MoNbN2 [P-3m1], +2% (0001) biaxial strain, out-of-plane dimension fixed; PBEsol; calculated E_gap: 0.00 eV
Ta3Nb3V2N8 [P3m1], -3% uniaxial strain along [11-20], other dimensions held; r2SCAN; calculated E_gap: 0.00 eV
Pb2HfNbO6 [Fm-3m]; PBEsol; calculated E_gap: 0.00 eV
Ge2In2O5 [P-3m1]; HSE06@PBE; calculated E_gap: 1.10 eV
tetragonal bismuth oxychloride [P4/nmm]; PBEsol; calculated E_gap: 2.52 eV; vs experimental value: band gap = 3.29 eV (powder, optical absorption edge)
zirconium nitride fluoride [F-43m]; PBE+U; calculated E_gap: 3.11 eV
NbRb3Se4 [I-42m]; PBEsol; calculated E_gap: 2.03 eV
C40 molybdenum disilicide; PBE+D2 (remark: doubtful: the gap is so narrow that the bands may be crossed or inverted); calculated E_gap: 0.05 eV